First-principles data

calcium tungsten oxide (No. 15) by GW (G0W0 from r²SCAN) → calculated largest spacing between adjacent energy levels near the Fermi level 6.314 eV, calculated highest occupied to lowest unoccupied eigenvalue gap 6.314 eV
Ba<sub>5</sub>V<sub>5</sub>O<sub>14</sub> (No. 164), arsenic on the oxygen site (2-fold site), 1 in 14 by DFT (r2SCAN) → cell parameter a 5.791 Å, lattice constant c 12.66 Å, average distance from the dopant site to its nearest neighbor 2.209 Å, volume change per atom 5.936 %
La<sub>2</sub>AsSe (No. 123), (1 1 0) surface, 15.2 Å film by optB88-vdW → work function Φ 2.93 eV
LaCuO<sub>3</sub> (No. 14) by DFT (r2SCAN) → cell parameter a 7.140 Å, cell parameter along the b axis 4.976 Å, lattice constant c 9.356 Å
Sr<sub>2</sub>Ag<sub>4</sub>In<sub>3</sub>Al (No. 115) by DFT (r2SCAN) → cell parameter a 4.610 Å, lattice constant c 11.56 Å
Pt<sub>2</sub>CuAl (No. 47), neutral vacancy on the aluminum sublattice, 32-atom cell by HSE03 → DOS near E<sub>F</sub> (about ±0.4 eV) 0.247 states/eV per atom
chalcopyrite lithium selenogallate by DFT (r2SCAN) → E<sub>form</sub> -1.07 eV atom⁻¹
FeNi<sub>5</sub> (No. 47), (1 1 0) surface, 6.0 Å film by PET-OMat-S (machine-learned potential) → E<sub>surf</sub> 2.06 J/m^2
Sc2Mn2Ga2C (C2/m), (010) surface, 8.2 Å film by DFT (r2SCAN) (remark: doubtful: the cells may be in different spin or electronic states, so their differences needn't come from the stated change) → E<sub>surf</sub> 1.37 J/m^2
ordered InSe<sub>0.75</sub>S<sub>0.25</sub> (No. 187), arsenic on the selenium site (site 2 of 3), 1 in 18 by r²SCAN+rVV10 (remark: doubtful) → total magnetization of the cell 0.115 Bohr magnetons, largest local magnetic moment (spin contribution) 0.036 Bohr magnetons
Y3Pd2Sn3 (P31m), Pt substituting for Pd, 1 in 6 by DFT (LDA) → DOS near E<sub>F</sub> (about ±0.4 eV) 0.509 states/eV per atom
PdAl<sub>3</sub> (No. 62), (1 0 0) surface, 6.7 Å film by r²SCAN+D3(BJ) → work function Φ 4.09 eV
Pd<sub>5</sub>Se (No. 12), (0 1 0) surface, 8.7 Å film by hybrid DFT (HSE06) → DOS near E<sub>F</sub> (about ±0.2 eV) 0.538 states/eV per atom
V<sub>4</sub>SiSe<sub>8</sub> (No. 216), (0 0 1) surface, 14.9 Å film by DFT (PBEsol) → DOS near E<sub>F</sub> (about ±0.2 eV) 0.425 states/eV per atom, DOS spin polarization near E<sub>F</sub> -20.73 %, largest local magnetic moment (spin contribution) 0.987 Bohr magnetons
La3YSb4 (Cmmm) by PET-OMat-S (machine-learned potential) → E<sub>form</sub> -1.23 eV atom⁻¹
GeSi<sub>5</sub>C<sub>6</sub> (No. 8), aluminum on the silicon site (site 4 of 5), 6.67% Al by rVV10 → DOS near E<sub>F</sub> (about ±0.4 eV) 0.074 states/eV per atom
In<sub>3</sub>Ga<sub>2</sub>As<sub>3</sub>Sb<sub>2</sub> (No. 44), (0 1 0) surface, 8.7 Å film by DFT (LDA) → electron affinity χ 4.27 eV
NiBiO<sub>4</sub> (No. 109), (1 1 0) surface, 4.7 Å film by HISS → calculated band gap 2.45 eV
ε-FeSi (P213), Cd substituting for Fe, 1 in 32 by DFT (r2SCAN) → calculated largest spacing between adjacent energy levels near the Fermi level 0.226 eV, calculated highest occupied to lowest unoccupied eigenvalue gap 0.226 eV; vs lab value: undoped FeSi (cubic, P213): band gap = 0.06 eV (single crystal, electrical resistivity)
YAg<sub>4</sub>Al<sub>8</sub> (No. 12), neutral vacancy on the aluminum sublattice (14-fold site), 26-atom cell by DFT (r2SCAN) → average nearest-neighbor outward relaxation at the defect site -0.039 Å, largest displacement of a host atom 0.107 Å
ZnTe (F-43m), Cr substituting for Zn, 1 in 16 by SOGGA → total magnetization of the cell 4.002 Bohr magnetons, largest local magnetic moment (spin contribution) 3.618 Bohr magnetons
Sc2ZrNiCu2Al2Ga (Amm2) by hybrid DFT (HSE06) → calculated band gap 0.00 eV
BaMg<sub>2</sub>As<sub>2</sub> (No. 139) by PET-OMat-S (machine-learned potential) → average volume per atom 26.4 A^3/atom
SnPtS<sub>2</sub>Te<sub>2</sub> (No. 44), (1 1 0) surface, 10.8 Å film by PET-OMat-S (machine-learned potential) → E<sub>surf</sub> 0.39 J/m^2
GaAl<sub>3</sub>As<sub>3</sub>Sb (No. 156), (11-20) surface, 10.2 Å film by DFT (LDA) → electron affinity χ 4.03 eV
GaAlBAs<sub>3</sub> (No. 8), (0 1 0) surface, 7.5 Å film by sX-LDA → calculated band gap 1.06 eV
AlSnS<sub>2</sub> (No. 140) by hybrid DFT (HSE06) (remark: doubtful: it includes the strain energy of another functional's geometry) → E<sub>form</sub> -0.76 eV atom⁻¹
3R β-CuCNS (R3m), Cd substituting for Cu, 12.5% Cd by DFT (r2SCAN) → cell parameter a 3.855 Å, lattice constant c 16.59 Å, average distance from the dopant site to its nearest neighbor 2.226 Å, volume change per atom 4.914 %
TiNb (No. 129), (0 0 1) surface, 19.3 Å film by r²SCAN+rVV10 (remark: doubtful: it includes the strain energy of another functional's geometry) → E<sub>surf</sub> 1.87 J/m^2
RhCo (I41/amd), (100) surface, 5.4 Å film by DFT (LDA) → work function Φ 4.95 eV
PuPb<sub>2</sub> (No. 141), neutral lead interstitial, 24-atom cell, Pb-rich by PET-OMat-S (machine-learned potential) (remark: doubtful: the cell, or its vacuum, may be too small for this result) → ΔE<sub>f</sub> 1.83 eV
Zr<sub>3</sub>Co<sub>4</sub>Ge<sub>4</sub> (No. 12) by AM05 → DOS near E<sub>F</sub> (about ±0.4 eV) 0.760 states/eV per atom